Calculated properties

formula	space group	system	lab value	theory	remark	result
(11-20) W₂CO surface	P3m1	8.8 Å film	-	r²SCAN	-	DOS near EF (about ±0.2 eV) 0.293 states/eV per atom
Sb4SSe3Te2	Cm	sheet, 2 layers	-	DFT-LDA	-	calculated bandgap energy 0.25 eV
Ga₂Al₂P₃Cl₃	-	film with its surfaces parallel to the (100) planes, about 10 Å thick (on the ordered crystal's own axes), with Sb for the outermost P	-	LAK	-	EA 3.47 eV
CuSn4AuBi4	C2	-	-	GGA-PBE	-	wavenumber of the lowest-lying optical phonon at the Brillouin zone centre (negative if imaginary) 25.00 1/cm
(11-20) wurtzite CdSe surface	P6₃mc	4.3 Å film	CdSe (hexagonal, P63mc): electron affinity = 4.95 eV	PBEsol+D3(BJ)	-	EA 3.59 eV
D022 TiAl₃	I4/mmm	-	a = 3.83, c = 8.57 Å (D022)	GGA-PBEsol	-	cell parameter a 3.820 Å; c-axis length 8.555 Å
1T-NiTe₂	-	Pb substitutional on Ni, 1 in 9	-	GGA-PBE	doubtful: it includes the strain energy of another functional's geometry	substitution energy E_sub 1.81 eV
SnPb₃Se₄	Pm-3m	-	-	GGA-PBEsol	-	cell parameter a 6.068 Å; density 7.848 g/cm^3; mean nearest-neighbour distance 3.034 Å; mean bond length at the Pb site for 6-fold coordination 3.034 Å
(001) NaCl-type ScS surface	-	12.9 Å film	-	GGA-PBEsol	-	mean nearest-neighbour distance 2.520 Å; film thickness t from the outermost nuclear positions 10.64 Å; smallest interatomic separation 2.441 Å
CdI2-type HfSe₂	-	-	band gap = 1.13 eV (1T octahedral layered)	r²SCAN	-	calculated bandgap energy 0.57 eV
(100) Ni₂B surface	I4/mcm	7.4 Å film	-	WC	doubtful: it includes the strain energy of another functional's geometry	surface energy 3.04 J m-2
(100) In₂PBr surface	Pmn2₁	4.1 Å film	-	HSE06@PBE	-	calculated minimum direct band gap 1.369 eV
(100) tetragonal LaOCl surface	-	4.1 Å film	-	GGA-PBEsol	-	calculated bandgap energy 4.72 eV
ScNbSi2	Pmc21	(010) surface, 10.4 Å film	-	DFT-LDA	doubtful: it includes the strain energy of another functional's geometry	surface energy 2.37 J m-2
NiCu₃Al₄	P4/mmm	In substitutional on Al (14-fold site), 12.5% In	-	GGA-PBEsol	-	DOS near EF (about ±0.4 eV) 0.235 states/eV per atom
PbSnS2	-	sheet	-	GGA-PBE	-	average in-plane Young's modulus of the sheet 49.52 N/m
Cr₃Si	Pm-3n	-	-	DFT-LDA	-	DOS near EF (about ±0.4 eV) 0.685 states/eV per atom
WPb₂	P6₂22	-	-	MACE-MPA-0 (machine-learned potential)	-	ΔHf 1.10 eV atom⁻¹
MoB₂	P6₃/mmc	neutral B vacancy (site 3 of 3), 48-atom cell	-	DFT-LDA	-	DOS near EF (about ±0.4 eV) 0.300 states/eV per atom
Ga₃Al₃N₅P	P3m1	neutral Ga vacancy (site 1 of 3), 36-atom cell, from the pure elements	-	r²SCAN	-	formation energy 4.50 eV
(11-20) LiNbO3-type LiTaO₃ surface	-	10.3 Å film	-	GGA-PBE	-	ionisation energy 6.67 eV
ordered Sn₀.₇₅Ge₀.₂₅SSe	-	freestanding sheet	-	GGA-PBEsol	doubtful	ionisation energy 6.19 eV
(11-20) Cd₂Mn₃Te₅ surface	R3m	6.8 Å film	-	GGA-PBE	not the ground state	net magnetic moment μ 1.48 Bohr magnetons per atom
LuRuB₄	Pbam	-	-	GGA-PBEsol	-	DOS near EF (about ±0.4 eV) 0.209 states/eV per atom
zincblende CdO	-	-	CdO (Fm-3m): formation enthalpy = -258.35 kJ/mol (single crystal, 298 K)	SevenNet-l3i5 (machine-learned potential)	-	ΔHf -1.00 eV atom⁻¹
(11-20) ordered Cd₀.₅Zn₀.₅O surface	R3m	3.4 Å film	-	PBE+D3(BJ)	-	ionisation energy 5.60 eV
Mg₅Zn₂O₇	P-1	neutral H at an interstitial site, 28-atom cell, from the pure elements	-	SCAN	doubtful: it includes the strain energy of another functional's geometry	formation energy 3.19 eV
ordered SnSe₀.₇₅S₁.₂₅	Cm	freestanding sheet, 2 layers	bulk SnSe0.75S1.25 (alloy, P-3m1): optical gap = 1.71 eV (300 K, piezoreflectance)	r²SCAN	-	calculated bandgap energy 1.23 eV
ordered Cs₀.₂₅Rb₀.₇₅H	Pm-3m	-	-	GGA-PBEsol	-	density 2.979 g/cm^3; mean nearest-neighbour distance 3.015 Å; cell parameter a 6.030 Å; mean bond length at the Rb site for 6-fold coordination 3.015 Å; mean bond length at the Cs site for 6-fold coordination 3.015 Å
(110) Ge₂N₂O surface	Cmc2₁	9.8 Å film	-	r²SCAN	-	EA 4.30 eV
Ge3Sn3P6N2	P-6	-	-	PET-MAD-S 1.6 (machine-learned potential)	doubtful: the cell and its end members may not have kept one structure	alloy formation enthalpy from the P-6 parent compounds Ge₃Sn₃N₈ and Ge₃Sn₃P₈ -18.91 meV per atom
HfTiO4	Pmma	(100) surface, 5.8 Å film	-	r²SCAN	-	mean nearest-neighbour distance 1.908 Å; film thickness t from the outermost nuclear positions 4.760 Å; smallest interatomic separation 1.758 Å